DFT results

layered perovskite Sr₂VO₄ by r2SCAN → lattice constant a 3.799 Å, lattice constant c 12.74 Å, density 5.243 g/cm³, mean distance to the nearest neighbour 2.100 Å, shortest distance from Sr to its first shell of neighbours 2.495 Å, longest distance from Sr to its first shell of neighbours 2.690 Å; vs observed: a = 3.834, c = 12.587 Å (diffraction)
Pb4Sn2S3Se3 in Cm, -0.5% biaxial strain in the (100) plane by HSE06 → lattice constant a 22.29 Å, lattice constant b 4.230 Å, lattice constant c 7.442 Å, density 7.011 g/cm³, mean distance to the nearest neighbour 2.825 Å, shortest distance from Se to its first shell of neighbours 2.790 Å
HfSnPtSe6 in R3, at 2 GPa by HSE06+D3 → lattice constant a 6.396 Å, lattice constant c 17.78 Å, density 7.640 g/cm³, mean distance to the nearest neighbour 2.545 Å, shortest distance from Pt to its first shell of neighbours 2.510 Å, longest distance from Pt to its first shell of neighbours 2.512 Å
NbV₄Rh₅ in P4/mmm, #123 by r2SCAN → lattice constant a 2.750 Å, lattice constant c 18.35 Å, density 9.705 g/cm³, mean distance to the nearest neighbour 2.640 Å, shortest distance from Nb to its first shell of neighbours 2.750 Å, longest distance from Nb to its first shell of neighbours 2.822 Å
CaMn₂P₂ in I4/mmm, #139, opposite spins on successive (001) layers by PBEsol → lattice constant a 3.823 Å, lattice constant c 9.865 Å, density 4.880 g/cm³, mean distance to the nearest neighbour 2.380 Å
HfTa2Pt2S10 in C2/m by r2SCAN+D3(BJ) → lattice constant a 13.05 Å, lattice constant b 3.479 Å, lattice constant c 13.26 Å, density 6.913 g/cm³, mean distance to the nearest neighbour 2.411 Å, β of the conventional cell 93.18 °
gamma-GeSe by rev-vdW-DF2 → lattice constant a 3.789 Å, lattice constant c 15.47 Å, density 5.235 g/cm³, mean distance to the nearest neighbour 2.577 Å; vs observed: GeSe (P63mc): a = 3.73 Å (nanostructure, electron diffraction and STEM); GeSe (Pnma): density = 5.6 g/cm³
YV₂Ru₃ in P4/mmm, #123, under 12 GPa by r2SCAN → lattice constant a 2.966 Å, lattice constant c 9.983 Å, density 9.338 g/cm³, mean distance to the nearest neighbour 2.579 Å, shortest distance from Ru to its first shell of neighbours 2.477 Å, longest distance from Ru to its first shell of neighbours 2.966 Å
NbAs in I4₁md, #109 by r2SCAN → lattice constant a 3.456 Å, lattice constant c 11.78 Å, density 7.919 g/cm³, mean distance to the nearest neighbour 2.625 Å, shortest distance from As to its first shell of neighbours 2.625 Å, longest distance from As to its first shell of neighbours 2.629 Å; vs observed: a = 3.45, c = 11.671 Å (single crystal, 295 K, single-crystal X-ray diffraction), density = 7.93 g/cm³ (tetragonal)
Zr₂ScFe₂Cu in I4mm, #107, ε_biax = +2.4% in the (110) plane by r2SCAN → lattice constant a 4.458 Å, lattice constant c 20.06 Å, density 6.715 g/cm³, mean distance to the nearest neighbour 2.733 Å, shortest distance from Sc to its first shell of neighbours 2.743 Å, longest distance from Sc to its first shell of neighbours 3.615 Å
BaSr₂Ti₃O₉ in P4/mmm, #123 by PBEsol → lattice constant a 3.922 Å, lattice constant c 11.76 Å, density 5.508 g/cm³, mean distance to the nearest neighbour 2.114 Å, shortest distance from Ba to its first shell of neighbours 2.773 Å, longest distance from Ba to its first shell of neighbours 2.822 Å
C₂H₇NS in Cc, #9, under 4.5 GPa by HSE06+D3 → lattice constant a 4.936 Å, density 1.506 g/cm³, mean distance to the nearest neighbour 1.137 Å, shortest distance from C to its first shell of neighbours 1.088 Å, longest distance from C to its first shell of neighbours 1.092 Å, change in volume -17.64 %; vs observed: C2H7NS (Cc): a = 5.187, b = 9.311, c = 8.847 Å (193 K, X-ray diffraction, on the paper's own axes)